Calculated properties

BaBi2O6 (P-31m, no. 162) by MACE-MPA-0 (machine-learned potential) → G_Hill 24.66 GPa, Hill Young's modulus EH 65.24 GPa, C11 130.9 GPa, C12 73.59 GPa, C13 32.22 GPa, C33 67.26 GPa
Cd2Zn4S5Te (P3, no. 143) by LDA → calculated VBM–CBM gap 1.31 eV
Zr4In2AlGa (Cmmm), +2% biaxial strain in the (001) plane by r2SCAN-L → calculated VBM–CBM gap 0.00 eV
ZrPtS4 (P2/m, no. 10), biaxially strained by +1% in the (100) plane by r2SCAN+D3(BJ) → longest Zr bond length in the first coordination shell 2.564 Å, strain perpendicular to the (100) plane -0.846 %
HgSnSTe (P21/m) by PBEsol → density 7.645 g cm⁻³, average nearest-neighbor distance ⟨dNN⟩ 2.767 Å, a-axis length 6.871 Å, b 4.134 Å, cell length c 7.893 Å, conventional unit-cell parameter β 111.9 °
Li2BaNb2O7 (I4/mmm, no. 139) by PBEsol → atomic volume 11.9 A^3/atom
TaCo4Si5 (P4/mmm) by PET-OMat-S (machine-learned potential) → formation energy from the elements -0.35 eV/atom
Mg4CdZnS6 (P2/m) by r2SCAN → orientationally averaged effective hole mass (harmonic average) 0.797 m₀
Pd2Pt3Ni2 (I4mm, no. 107) by PET-OMat-S (machine-learned potential) → G_Hill 59.26 GPa, Hill Young's modulus EH 162.2 GPa, C11 311.7 GPa, C12 140.0 GPa, C13 180.0 GPa, C33 230.4 GPa
hexagonal TaB2 by PBEsol → ΘD (elastic) 652.2 K [measured: Debye temperature = 452 K (calorimetric, low-temperature heat capacity)]
FeB-type ZrGe, under 2 GPa pressure by SCAN → average DOS within approximately ±0.2 eV of the Fermi level 0.216 states/eV per atom
MnCoPd2Ni2 (P2/m, no. 10), uniaxial [010] strain of -0.75% by HSE06 (remark: doubtful) → elastic strain energy 0.396 meV per atom, axial stress under uniaxial loading (tensile positive) -1.175 GPa
Sc6Bi2SbTe3 (C2/m, no. 12), biaxially strained by -1.5% in the (001) plane by HSE06 → atomic volume 25.4 A^3/atom
1T-VSeS (P3m1) by rev-vdW-DF2 → C13 17.47 GPa, C33 46.50 GPa, C44 17.85 GPa, ν (Hill average) 0.212
LiAgCrO4 (I-4, no. 82) by r2SCAN → atomic volume 14.5 A^3/atom
Sr2Zr2N5 (P4/mmm) by r2SCAN+rVV10 → average DOS within approximately ±0.2 eV of the Fermi level 0.512 states/eV per atom
LiF2H (R-3m, no. 166), biaxially strained by +1.5% in the (11-20) plane by GW (G0W0 from PBEsol) → calculated VBM–CBM gap 12.53 eV
Pt3Al (Pm-3m) by PBEsol → atomic volume 14.5 A^3/atom
La4PSe3 (I4/mmm) by HSE06 (remark: doubtful: it includes the strain energy of another functional's geometry) → formation energy from the elements -2.15 eV/atom
L12 HfPt3 (Pm-3m, no. 221) by rev-vdW-DF2 → calculated VBM–CBM gap 0.00 eV
MgZrCuRh (P-42m, no. 111) by PBEsol → bulk modulus 124 GPa
zinc-blende SiGe (F-43m, no. 216), uniaxial [001] strain of -1% by Tersoff (force field) → atomic volume 21.2 A^3/atom
face-centered cubic Zr by PET-OMat-S (machine-learned potential) → G_Hill 26.66 GPa, Hill Young's modulus EH 72.28 GPa, C11 123.0 GPa, C12 52.14 GPa, C13 73.27 GPa, C33 106.2 GPa [measured: Zr (P63/mmc): shear modulus = 36 GPa (polycrystal, 298 K, arc-melted sponge Zr, dynamic), Young's modulus = 96.5 GPa (297 K, crystal bar)]
Ru2Mo2Si3Ge (P4mm) by vdW-DF-cx (remark: doubtful: it includes the strain energy of another functional's geometry) → formation energy from the elements -0.28 eV/atom
V5B6 (Cmmm, no. 65), biaxially strained by +1.2% in the (001) plane by PBEsol → average DOS within approximately ±0.4 eV of the Fermi level 0.382 states/eV per atom, elastic strain energy 4.968 meV per atom, mean in-plane stress (negative in compression) 7.698 GPa
UCoAl (P-62m), +2.25% biaxial strain in the (0001) plane, other dimensions held by r2SCAN (remark: doubtful: a reported test of magnetic order or of stability may not show what is said of it) → largest on-site spin moment 1.944 Bohr magnetons
cubic SrSnO3 (Pm-3m) by SG4 → atomic volume 13.4 A^3/atom [measured: SrSnO3 (Pnma): volume = 13.07 Å³/atom (diffraction)]
YGaCO (P6_3mc, no. 186) by r2SCAN → formation energy from the elements -1.57 eV/atom
NpAsTe (P4/nmm, no. 129), uniaxial [001] strain of +2% by BEEF-vdW → magnetic moment 1.22 Bohr magnetons per atom
Ba2Sr4N3H3 (C2/m, no. 12), biaxially strained by +1% in the (010) plane by PET-MAD-S 1.6 (machine-learned potential) → elastic strain energy 0.955 meV per atom, mean in-plane stress (negative in compression) 0.725 GPa
Sr4Ca4Mg3Ag (P1, no. 1), under 4 GPa pressure by r2SCAN (remark: doubtful: the cells may differ in a second way, such as a distortion that only some of them made, so their differences needn't come from the stated change) → atomic volume 32.8 A^3/atom
Co3Pt2Al3 (R-3m) by PBEsol+DMFT → largest paramagnetic-state d-shell local moment at long times 1.407 Bohr magnetons, largest instantaneous d-shell magnetic moment 1.753 Bohr magnetons, ratio of the quasiparticle effective mass to the band mass 4.548